DFT results

DFT-HSE06 predicts that WPd9Zn2 (space group P4/mmm) has a bulk modulus of 172 GPa.
DFT-r2SCAN gives phosphorus substituting for tellurium in CsTe (space group Pbam) (1 of 16 replaced) a net spin moment of the cell of 1 μB and a largest spin moment on one atom of 0.422 μB.
TASK gives the (11-20) BaSrMgPd surface (space group R3m) (film 4.6 angstroms in thickness) a density of states within about 0.2 eV of the Fermi level of 0.431 states/eV per atom.
DFT-HSE06 predicts that the (100) Ca2ScCu9 surface (space group C2/m) (film 12.2 angstroms in thickness) (remark: doubtful: it includes the strain energy of another functional's geometry) has a surface energy of 0.9 J/m2.
r2SCAN-L predicts that cobalt substituting for nickel in Nb3Ni (space group Pm-3n) (1 of 8 replaced) (remark: doubtful: it includes the strain energy of another functional's geometry) has a substitution energy of 0.1 eV.
DFT-r2SCAN predicts that Ti3Fe2Ru4Si3 (space group Imm2) has a mean distance from Ru to its 8 nearest neighbours of 2.549 Å.
TM gives a neutral tin-on-platinum antisite (11-fold site) in Pt5AlSn (space group P4/mmm) (supercell of 28 atoms) a density of states within about 0.4 eV of the Fermi level of 0.265 states/eV per atom.
DFT-PBEsol predicts that the (010) Cd4HgSeTe4 surface (space group Imm2) (film 11.4 angstroms in thickness) has an ionization energy of 5.2 eV.
DFT-HSE06 predicts that a neutral H interstitial in PdAl6Ge2 (space group P31m) (27-atom cell) has a density of states within about 0.4 eV of the Fermi level of 0.242 states/eV per atom.
DFT-HSE06 predicts that the (010) TlAuI6 surface (space group C2/m) (film 11.2 angstroms in thickness) has an ionization energy of 6.6 eV.
HISS predicts that Mg3V2O8 (space group R-3m) has an elastic constant C44 of 75.45 GPa, a Poisson's ratio (Hill average) of 0.260, a longitudinal speed of sound in a polycrystal of 7.992 km/s, a transverse speed of sound in a polycrystal of 4.551 km/s and an elastic Debye temperature of 681.0 K.
DFT-PBEsol predicts that Sc substituting for Al (6-fold site) in θ-Al2O3 (space group C2/m) (1 in 24) has a substitution energy of -0.9 eV.
DFT-HSE06 predicts that SrCaNCl (space group R3m) has a volume of 21 Å³/atom.
DFT-PBEsol gives molybdenum substituting for vanadium (8-fold site) in V3Ru5 (space group Pbam) (1 of 12 replaced) a density of states within about 0.4 eV of the Fermi level of 0.629 states/eV per atom.
DFT-HSE06 predicts that the (010) La2SnO5 surface (space group Pbam) (film 9.7 angstroms in thickness) has a calculated band gap of 3.7 eV.
PET-MAD-S 1.6 (machine-learned potential) predicts that Hf4TiN4 (space group I4/m) has a volume of 12 Å³/atom.
DFT-PBEsol gives a neutral copper-on-selenium antisite (site 2 of 2) in YScCu2O2Se2 (space group P4mm) (supercell of 32 atoms) (remark: doubtful: the moment doesn't fit the electron count, so bands are partly filled on this k-mesh) a calculated widest gap near the Fermi level of 0.471 eV and a calculated gap between filled and empty levels of 0.000 eV.
DFT-PBEsol gives the (100) RbKBi2O4 surface (space group C2) (film 6.5 angstroms in thickness) a calculated band gap of 2.3 eV.
rigid-ion Morse (force field) predicts that Ba5SrTiO8 (space group Immm) has an elastic Debye temperature of 315.1 K.
r2SCAN+D3(BJ) gives iron substituting for indium (3-fold site) in In3Se4 (space group R-3m) (1 of 12 replaced) (remark: doubtful: the run may have ended in a false, metastable or unconverged electronic or spin state) a density of states within about 0.4 eV of the Fermi level of 0.212 states/eV per atom, a spin polarisation near the Fermi level of -41.97 % and a net spin moment of the cell of 4.01 μB.
r2SCAN+D3(BJ) gives Hf3ZrSe8 (space group R-3m) an energy of formation of -1.6 eV/atom.
TM predicts that hafnium substituting for nickel in wolframite-type NiMoO4 (1 of 4 replaced) (remark: not the ground state; doubtful: it includes the strain energy of another functional's geometry) has a substitution energy of -6.1 eV.
HISS predicts that scheelite-type ScVO4 has a calculated smallest direct gap of 4.848 eV. In the lab, ScVO4 (I41/amd) shows an optical gap of 3.49 eV (77 K, lowest band of the luminescence excitation spectrum).
DFT-r2SCAN gives sulfur substituting for phosphorus in YFe2GeP (space group I4mm) (1 of 5 replaced) a substitution energy of 0.4 eV.
DFT-r2SCAN predicts that α-SnS (space group Pnma) has a lattice constant a of 11.39 Å, a lattice constant b of 3.955 Å and a lattice constant c of 4.558 Å. As measured, it has a = 4.329 Å (orthorhombic, a, setting, XRD, on the paper's own axes).
DFT-r2SCAN predicts that a neutral vacancy on the scandium sublattice (site 1 of 4) in Sc9HfAl2 (space group P4/mmm) (supercell of 24 atoms) has a mean outward shift of the defect site's first shell of neighbours of -0.038 Å and a largest shift of a host atom of 0.656 Å.
DFT-r2SCAN gives the (100) Fe5Co3 surface (space group I4/mmm) (film 9.9 angstroms in thickness) a work function of 4.9 eV.
DFT-HSE06 predicts that a neutral native silicon interstitial in LaZnSi (space group P63/mmc) (supercell size: 36 atoms, reference: pure elements) (remark: doubtful: it includes the strain energy of another functional's geometry) has a defect formation energy of 1.0 eV.
BEEF-vdW gives a neutral vacancy on the indium sublattice (site 1 of 2) in CdIn2SeTe3 (space group P1) (supercell of 35 atoms) a calculated gap between filled and empty levels of 0.000 eV.
DFT-HSE06 predicts that the (010) Cd4HgS4Te surface (space group Cm) (film 4.2 angstroms in thickness) has a calculated smallest direct gap of 2.792 eV.
HSE03 gives the (110) La3ScZn4 surface (space group P4/mmm) (film 7.4 angstroms in thickness) (remark: doubtful: it includes the strain energy of another functional's geometry) a surface energy of 0.8 J/m2.
DFT-r2SCAN predicts that the (100) surface of Ti2RuNiGe2 (space group Pmn21) (3.8 Å film) has a calculated band gap of 0.0 eV.